Computed values

When trirutile-type Ta2MgO6 is calculated with HSE06 hybrid DFT, the electronic permittivity is 4.36.
We ran r2SCAN+rVV10 with independent particles and HSE06's gap on orthorhombic GeS (Pnma) (on the r2SCAN+rVV10 structure) and found that its electronic permittivity is 10.3. In experiments on GeS (Pnma), the electronic permittivity is 14.8 (along c).
We ran DFT (PBEsol) on chalcopyrite GaAgS2 (on the r2SCAN structure) (remark: on the structure from r²SCAN) and found that its electronic permittivity is 7.34. Experimentally, it has an electronic permittivity of 5.7 (chalcopyrite).
When rocksalt MgS is calculated with r2SCANh, the electronic permittivity is 4.78. In experiments on MgS (Fm-3m), the electronic permittivity is 5.11 (rock-salt).
We ran HSE06 hybrid DFT on green phase CuSm2BaO5 (on the r2SCAN+D3 structure) (remark: on the structure from r²SCAN+D3) and found that its electronic permittivity is 4.33.
When Ba2ZnWO6 (Fm-3m) is calculated with RPBE, the electronic permittivity is 4.86.
When thortveitite-type Mn2P2O7 (C2/m) is calculated with revPBE, the electronic permittivity is 3.36.
When CdTe is calculated with r2SCAN0, the electronic permittivity is 6.58. Measurements on it find an electronic permittivity of 7.1.
We ran HSE06 hybrid DFT on V4Ba3O13 (C2/c) and found that its electronic permittivity is 3.12.
When cubic CdF2 is calculated with BLYP, the electronic permittivity is 2.84. Experiment gives CdF2 (Fm-3m) an electronic permittivity of 2.4 (fluorite, 80 K).
We ran revPBE on CdCl2-type CoCl2 (remark: it relaxed far from the starting structure) and found that its electronic permittivity is 3.75.
We ran r2SCAN0 on YAlO3 (Pnma) and found that its electronic permittivity is 3.56. In the lab, it shows an electronic permittivity of 3.7 (orthorhombic distorted perovskite (Pbnm), single crystal, along c, 300 K, spectroscopic ellipsometry).
When BaTe4O9 (C2/c) is calculated with PBE+D3, the electronic permittivity is 4.59.
We ran PBE+D3 on Ga2BaGe2O8 (P21/c) and found that its electronic permittivity is 3.10.
When trirutile-type Ta2NiO6 is calculated with PBE+U, the electronic permittivity is 5.53.
We ran revPBE+D3 on rocksalt KBr (Fm-3m) and found that its electronic permittivity is 2.50. In experiments on it, the electronic permittivity is 2.33 (NaCl structure, square of refractive index).